First-principles data

Crystal & Symmetry & System & Functional & Remark & Result & measured \\
\hline
calcite-type CoCO$_{3}$ & - & - & RPBE & - & total magnetic moment per atom 0.60 Bohr magnetons per atom & - \\
hexagonal WSeS & P$\bar{6}$m2 & -0.75% uniaxial strain along [11-20] & PBE+D3(BJ) & doubtful & CBM effective mass 0.55 m0 & - \\
orthorhombic TiGeO$_{4}$ & Cmmm & at 5 GPa & PBEsol & - & shear modulus (VRH average) 120.1 GPa; Young's modulus (Voigt–Reuss–Hill average) 310.9 GPa & - \\
fcc Fe & Fm-3m & - & PBE & not the ground state & volume per atom 10.5 Å^3/atom & volume 11.89 Å³/atom (diffraction) \\
WMoP2As2 & Cm & +2% biaxial strain in the (100) plane, other dimensions held & PET-OMAD-S (machine-learned potential) & - & ΔE vs. the undeformed cell 13.83 meV/atom; mean in-plane stress σ$_{∥}$ (positive = tensile) 6.860 GPa & - \\
tetragonal V$_{2}$CN & P4/mmm & -1.6% biaxial strain in the (110) plane & PBE & without LO-TO splitting & highest phonon wavenumber at q = 0 (without LO–TO splitting) 640 cm⁻¹ & - \\
InGaSe2 & P3m1 & +1.5% uniaxial strain along [11-20] & PBEsol+D3(BJ) & - & volume per atom 25.4 Å^3/atom & - \\
orthorhombic NbTiSi$_{2}$ & Pmm2 & - & PBEsol & - & volume per atom 14.8 Å^3/atom & - \\
hcp Ru & P63/mmc & - & PBE & - & volume per atom 13.9 Å^3/atom & volume 13.57 Å³/atom (diffraction) \\
Mg4SnSiO8 & F-43m & - & PBE+D3(BJ) & - & volume per atom 10.5 Å^3/atom & - \\
PbO & - & two-dimensional structure & GLLB-SC & - & reciprocal of the direction-averaged inverse hole effective mass 1.975 m0 & - \\
β′-ZnAg & Pm-3m & - & r2SCAN & - & volume per atom 15.5 Å^3/atom & volume 15.72 Å³/atom (diffraction) \\
rhombohedral SnMg$_{2}$GeO$_{6}$ & R3 & +2% biaxial strain in the (11-20) plane & PBE+D3(BJ) & - & ΔE vs. the undeformed cell 7.540 meV/atom; mean in-plane stress σ$_{∥}$ (positive = tensile) 5.466 GPa & - \\
orthorhombic Al$_{2}$CdO$_{4}$ & Imma & - & r2SCAN & doubtful: it includes the strain energy of another functional's geometry & energy per atom referenced to the Cmcm structure 109.2 meV/atom & - \\
cubic double perovskite TaBiBa$_{2}$O$_{6}$ & - & - & HSE06@PBE & - & theoretical VBM–CBM gap 3.87 eV & TaBiBa2O6 (R-3): band gap 3.2 eV (film, 40 nm, optical absorption) \\
BiSbBr$_{6}$ & - & two-dimensional structure & WC & - & electron affinity (EA) 4.02 eV & - \\